First-principles data

Compound; Symmetry; Case; Functional; Remark; Result; experiment
Sn2CSiO8; C2, #5; biaxially strained by +3% in the (100) plane, cell otherwise fixed; PBEsol+D3(BJ); doubtful; hole mass (harmonic mean over directions) 8.532 m_e; -
Nb3Pb; Pm-3m, #221; -; r²SCAN; doubtful: the cell is unstable against strain in DFT; "elastic constant C11 131.2 GPa; elastic constant C12 175.1 GPa; elastic constant C44 90.47 GPa"; -
Sr2ZrSnO6; I4/m, #87; biaxially strained by -2.4% in the (100) plane, cell otherwise fixed; rigid-ion Morse (force field); -; "energy relative to the unstrained cell 20.80 meV/atom; mean in-plane stress, positive in tension -10.77 GPa"; -
MnFe2Pd2Ni7; Pmm2, #25; [010] axis strained uniaxially by +0.8%; PBE; -; magnetic moment 1.22 μB per atom; -
PbOSe; P213, #198; -; PBEsol; -; lowest optical phonon at the zone centre (negative if imaginary) 51.94 cm⁻¹; -
alpha-hafnium; -; -0.75% isotropic strain within the (10-10) plane; PBEsol; -; "lattice constant c 4.952 Å; density 13.90 g/cm³; mean distance to the nearest neighbour 3.071 Å; shortest distance from Hf to its first shell of neighbours 3.071 Å; longest distance from Hf to its first shell of neighbours 3.164 Å; strain normal to the (10-10) plane 0.543 %"; unstrained Hf (hcp, P63/mmc): a = 3.2, c = 5.07 Å (298 K), density 13.31 g/cm³
Pb4SnSeTe4; Imm2, #44; -; PET-OMat-S (machine-learned potential); without LO-TO splitting; highest zone-center phonon 118 cm⁻¹; -
Sc2O3 (scandium oxide); R-3c, #167; at p = 4 GPa; PBEsol; -; "lowest optical phonon at the zone centre (negative if imaginary) 212.4 cm⁻¹; mean electronic relative permittivity 4.830; long-wavelength refractive index (mean over directions) 2.198; birefringence (extraordinary less ordinary index) -0.088"; Sc2O3 (Ia-3) at ambient pressure: electronic permittivity 4 (square of refractive index), refractive index 1.99
In4PAsSb2; R3m, #160; +1% isotropic strain within the (0001) plane; PBEsol; -; volume 31.1 Å³ per atom; -
Al3As2Sb; I-4m2, #119; [001] axis strained uniaxially by -0.75%; r²SCAN+D3(BJ); -; electron effective mass 0.35 electron masses; -
SnO2 (tin dioxide); R32, #155; -; SevenNet-0+D3(BJ) (machine-learned potential); -; volume 26.2 Å³ per atom; SnO2 (P42/mnm): volume 11.91 Å³/atom (diffraction)
In3GaAl2N6; Cm, #8; [100] axis strained uniaxially by -1%; PET-OMat-S (machine-learned potential); -; volume 13.4 Å³ per atom; -
WRuIr2O8; Cmmm, #65; biaxially strained by +1% in the (010) plane, cell otherwise fixed; r²SCAN; -; density of states within about 0.4 eV of the Fermi level 0.367 states/eV per atom; -
CrBr2 (chromium(II) bromide); C2/m, #12; at p = 1.5 GPa; rVV10; "not the ground state; doubtful: the gap is so narrow that the bands may be crossed or inverted"; calculated band gap 0.14 eV; -
InGa2AlO6; R3; -1.2% biaxial strain in the (0001) plane; SevenNet-0 (machine-learned potential); -; volume 10.3 Å³ per atom; -
BaCaTi2O6; P4/mmm, #123; [001] axis strained uniaxially by -2%; r²SCAN+SOC; -; volume 12.0 Å³ per atom; -
Co (cobalt); Fd-3m, #227; -; PBE; -; "lattice constant a 6.503 Å; density 8.542 g/cm³; mean distance to the nearest neighbour 2.431 Å"; Co (hcp, P63/mmc): density 8.85 g/cm³ (298 K)
AlInN2; R-3m, #166; -; HSE06; -; calculated band gap 3.13 eV; Al0.5In0.5N (alloy, wurtzite, P63mc): optical gap 2.56 eV (film, sputtered on sapphire, degenerate n-type 10^20-10^21 cm-3, Burstein-Moss shifted)
AlGaO3; R3c, #161; [0001] axis strained uniaxially by +1%; PBEsol; -; "hole mass (harmonic mean over directions) 1.447 m_e; energy relative to the unstrained cell 0.886 meV/atom"; -
TiTaO4; R-3m; -; r²SCAN; -; magnetic moment 0.17 μB per atom; -
MgZnSi2N4; Pc; at 20 GPa; PBEsol; -; "longest distance from N to its first shell of neighbours 1.724 Å; change in volume -8.312 %"; -
PbGeO2; Cm, #8; -; vdW-DF-cx; -; electron effective mass 0.49 electron masses; -
CdZn4S4Se; R3m; +4.5% shear strain between [1-100] and [0001]; PBEsol; -; hole mass (harmonic mean over directions) 0.349 m_e; -
ZrTaPd2Si4; Pm; -; PBEsol; -; "density 7.959 g/cm³; mean distance to the nearest neighbour 2.510 Å; lattice constant a 4.841 Å; lattice constant b 3.643 Å; lattice constant c 7.068 Å; β of the conventional cell 91.20 °"; -
alpha-cesium lead bromide; -; -; PBE+D3; doubtful: it includes the strain energy of another functional's geometry; energy relative to the Pnma structure 12.46 meV/atom; -
HfTiGe2; Amm2, #38; +1% isotropic strain within the (001) plane; PBEsol; -; "longest distance from Ti to its first shell of neighbours 3.047 Å; strain normal to the (001) plane -1.203 %"; -
PbSi3C3Sn; P3m1, #156; -; rVV10; -; formation energy 0.01 eV per atom; -
Ga; Cmce; -2.4% uniaxial strain along [010], other dimensions held; MACE-MPA-0 (machine-learned potential); -; "energy relative to the unstrained cell 3.067 meV/atom; uniaxial stress, positive in tension -2.062 GPa"; -
GaAlN2; P3m1, #156; [0001] axis strained uniaxially by -1.5%; PBE; -; volume 11.1 Å³ per atom; -
GdN (gadolinium nitride); Fm-3m, #225; at p = 8 GPa; PBE; -; magnetic moment 3.50 μB per atom; GdN (Fm-3m) at ambient pressure: saturation moment per atom 3.3 μB (0 K)
Co3Pd; Pmm2, #25; -; r²SCAN; -; magnetic moment 1.46 μB per atom; -
α-quartz silica; P3221, #154; -1.6% isotropic strain within the (0001) plane; LDA; -; calculated band gap 6.06 eV; unstrained SiO2 (quartz, P3121): band gap 9.0 eV (approximate)